Simulation summary

GW (G₀W₀@PBE) gives orthorhombic Ba2SnTiO6 [Pmm2, orthorhombic] a calculated Eg of 3.2 eV. HSE06@PBE predicts that orthorhombic Ba2ZnBi2 [Ibam, orthorhombic] (+1.5% (010) biaxial strain) has a calculated Eg of 0.5 eV. PBEsol0 gives trigonal TlGaSSe [P3m1, trigonal] (+2.25% (0001) biaxial strain) (remark: doubtful: the step to a band edge, which was taken from another method's bands, may not hold here) a calculated Eg of 0.8 eV. revPBE gives cubic ZnAl2O4 [Fd-3m, cubic] (in the unit cell of ZnGa2O4) a calculated Eg of 3.5 eV. HSEsol predicts that 3R-AgScO2 has a calculated Eg of 3.5 eV. In the lab, it shows an optical gap of 3.8 eV (powder, diffuse reflectance). HSE06@PBE gives orthorhombic RuOS [Pmn21, orthorhombic] a calculated Eg of 2.8 eV. vdW-DF-cx predicts that hexagonal PtGe [P63/mmc, hexagonal] has a calculated Eg of 0.0 eV. Experiment gives PtGe (Pnma) a band gap of 0 eV (a metal, no gap). PBEsol gives ceria (CeO2) [Fm-3m, cubic] a calculated Eg of 1.9 eV. Experiment gives it a band gap of 3.2 eV (fluorite, single crystal, UV-visible absorption). HSE06 predicts that Cd4SSeTe2 [Pm] has a calculated Eg of 1.0 eV. HSE06 predicts that cubic Ba2ZrPbO6 [Fm-3m, cubic] (in the unit cell of Ba2ZrTiO6) has a calculated Eg of 4.6 eV. rev-vdW-DF2 gives orthorhombic RuGa2 [Fddd, orthorhombic] (remark: doubtful: the gap is so narrow that the bands may be crossed or inverted) a calculated Eg of 0.1 eV. When RuGa2 (Fddd) is measured, the band gap is 0.42 eV. MS2 gives NaSb2 [Fd-3m] a calculated Eg of 0.0 eV. HSE06@PBE gives rhombohedral BaCO3 [R3m, rhombohedral] a calculated Eg of 6.5 eV. PBEsol gives orthorhombic Au3Cu3Sn2 [Amm2, orthorhombic] ([010] axis strained uniaxially by -4.5%) a calculated Eg of 0.0 eV. PBE gives trigonal MgZn2S2Se [P3m1, trigonal] (at 2 GPa) a calculated Eg of 1.8 eV. PBEsol+D3(BJ) predicts that InGaP2 [P3m1] has a calculated Eg of 0.7 eV. Experimentally, InGaP2 (phase not stated) has a band gap of 1.86 eV (lattice-matched to GaAs; varies with ordering). SCAN gives orthorhombic WNbO4 [Cmmm, orthorhombic] ([010] axis strained uniaxially by -1%) a calculated Eg of 0.0 eV. PBE gives rhombohedral double perovskite Ba2BiTaO6 (-2% (0001) biaxial strain) a calculated Eg of 2.5 eV. Experimentally, Ba2BiTaO6 (R-3) has a band gap of 3.2 eV (film, 40 nm, optical absorption). RPBE predicts that tetragonal Al2Rh [P4/mmm, tetragonal] (+4.5% [100]/[001] shear strain) has a calculated Eg of 0.0 eV. HSE06@PBE predicts that ice VIII (H2O) [I41/amd, tetragonal] (+1% biaxial (001) strain at constant perpendicular cell length) has a calculated Eg of 7.2 eV. Measurements on unstrained H2O (ice, P63/mmc) find an optical gap of 7.4 eV (ultraviolet absorption edge). HSE06 predicts that trigonal MoSTe [P-3m1, trigonal] (+3% biaxial (0001) strain at constant perpendicular cell length) has a calculated Eg of 0.3 eV. mBJ predicts that normal spinel MgGa2O4 (-3% (001) biaxial strain) has a calculated Eg of 5.5 eV. LDA predicts that orthorhombic ordered Ta0.5Nb0.5WSe4 [Pmm2, orthorhombic] (-2.4% (010) biaxial strain) has a calculated Eg of 0.0 eV. LDA predicts that monoclinic SbAs7 [Pm, monoclinic] has a calculated Eg of 0.0 eV. HSE06 gives zinc blende SnC a calculated Eg of 1.4 eV. HSE06 gives rhombohedral ordered Ga0.5Al0.5P0.5Sb0.5 [R3m, rhombohedral] (+1.5% (10-10) biaxial strain) (remark: doubtful: the step to a band edge, which was taken from another method's bands, may not hold here) a calculated Eg of 0.8 eV. r²SCAN+rVV10 predicts that rhombohedral ordered Ge0.1Si0.9 [R3m, rhombohedral] has a calculated Eg of 0.7 eV. mBJ gives trigonal MgGeN2 [P3m1, trigonal] (+1% biaxial (0001) strain at constant perpendicular cell length) a calculated Eg of 1.1 eV. In the lab, MgGeN2 (Pna21) shows a band gap of 4.28 eV (film, optical transmittance). PBE predicts that tetragonal Cs2AuInBr6 [I4/mmm, tetragonal] (in the unit cell of Cs2AgInBr6) has a calculated Eg of 0.4 eV. r²SCAN predicts that orthorhombic PdNiSi2 [Pmn21, orthorhombic] ([001] axis strained uniaxially by +0.5%) has a calculated Eg of 0.0 eV. LDA gives ideal beta-cristobalite GeO2 [Fd-3m] a calculated Eg of 3.0 eV. Measurements on GeO2 (rutile, P42/mnm) find an optical gap of 5.35 eV (direct-allowed transition). r²SCAN0 gives trigonal PbSi3C4 [P3m1, trigonal] ([11-20] axis strained uniaxially by -0.75%) a calculated Eg of 1.8 eV.